First-principles data

| compound | space group | system | method | remark | result | expt. |
|---|---|---|---|---|---|---|
| ferric titanate (Fe2TiO5) | #36 | [100] axis strained uniaxially by -1.5% | GGA-PBE | - | a-axis length 3.682 Å; b 10.07 Å; c 10.06 Å; calculated density 4.267 g cm⁻³; average distance from each atom to its closest neighbor 1.922 Å; shortest Ti nearest-neighbour distance 1.891 Å | unstrained Fe2TiO5 (pseudobrookite, Cmcm): density = 4.39 g/cm³ (calculated from unit cell, X-ray) |
| CsCl-type cesium bromide | #221 | - | GGA-PBEsol | - | ν (Hill average) 0.250; speed of sound (longitudinal, polycrystalline) 2.484 km s⁻¹; S-wave velocity of the polycrystalline material 1.434 km s⁻¹; Debye temperature (elastic) 140.6 K | Poisson's ratio = 0.27, longitudinal speed of sound = 2.478 km/s (CsCl type, single crystal, 298 K, Hill average of single-crystal constants, ultrasonic pulse), transverse speed of sound = 1.408 km/s (CsCl type, single crystal, 298 K, Hill average of single-crystal constants, ultrasonic pulse), Debye temperature = 149 K (from elastic constants, ultrasonic elastic constants at low temperature) |
| WCr3O8 | #6 | - | GGA-PBE | - | net spin moment 0.62 μ_B/atom | - |
| TiNi2Al | Fm-3m | - | r2SCAN meta-GGA | - | electronic DOS in a window of about ±0.2 eV centered on the Fermi energy 0.811 states/eV per atom; avg. Fermi velocity v_F 3.259 10⁵ m/s | - |
| CoPt3Ni2 | #12 | +0.75% biaxial strain parallel to (001) | GGA-PBEsol | - | electronic DOS in a window of about ±0.2 eV centered on the Fermi energy 1.255 states/eV per atom; spin polarization P close to the Fermi level -64.07 %; maximum atom-resolved spin moment 1.932 Bohr magnetons; energy relative to the unstrained structure 1.763 meV per atom; average in-plane stress (tensile positive) 2.850 GPa | - |
| RuRh | R-3m | -1.5% biaxial strain in the (11-20) plane | GGA-PBE | doubtful: the average over energy may be far from the value at the Fermi level itself, and can even change the other way | electronic DOS in a window of about ±0.2 eV centered on the Fermi energy 1.047 states/eV per atom | - |
| tungsten disulfide (WS2) | #194 | +4.5% biaxial (0001) strain at constant perpendicular cell length | PBE+D3(BJ) | - | static relative permittivity 12.1 | - |
| cotunnite-type calcium hydride | - | -2.4% biaxial (010) strain at constant perpendicular cell length | PET-OMat-S (machine-learned potential) | - | energy relative to the unstrained structure 5.101 meV per atom; average in-plane stress (tensile positive) -2.983 GPa | - |
| W2Mo2S3Se5 | #6 | +2.4% biaxial strain parallel to (001) | MACE-MPA-0+D3(BJ) (machine-learned potential) | - | energy relative to the unstrained structure 15.87 meV per atom; average in-plane stress (tensile positive) 5.262 GPa | - |
| In3Al3As3Bi2Sb | Cm | - | PBE+D3(BJ) | - | electronic DOS in a window of about ±0.4 eV centered on the Fermi energy 0.127 states/eV per atom | - |
| rock-salt cesium iodide | - | +1.5% biaxial strain parallel to (001) | GGA-PBE | - | energy relative to the unstrained structure 1.597 meV per atom; average in-plane stress (tensile positive) 0.282 GPa | - |
| K5AgS3 | #189 | - | DFT-LDA | - | volume 30.1 Å3/atom | - |
| SnGeSeTe | R3m | -1% biaxial strain in the (11-20) plane | PBE0@PBE | - | theoretical min. direct gap 0.990 eV | - |
| SrBaRu2O6 | #121 | - | SevenNet-l3i5 (machine-learned potential) | - | heat of formation -1.72 eV atom⁻¹ | - |
| indium monosulfide (InS) | - | two-dimensional structure | PW91+SOC | - | CBM depth below vacuum 3.71 eV | - |
| Ga3AlO6 | Cm | -2% uniaxial strain along [010] | GFN1-xTB (tight binding) | - | volume 11.0 Å3/atom | - |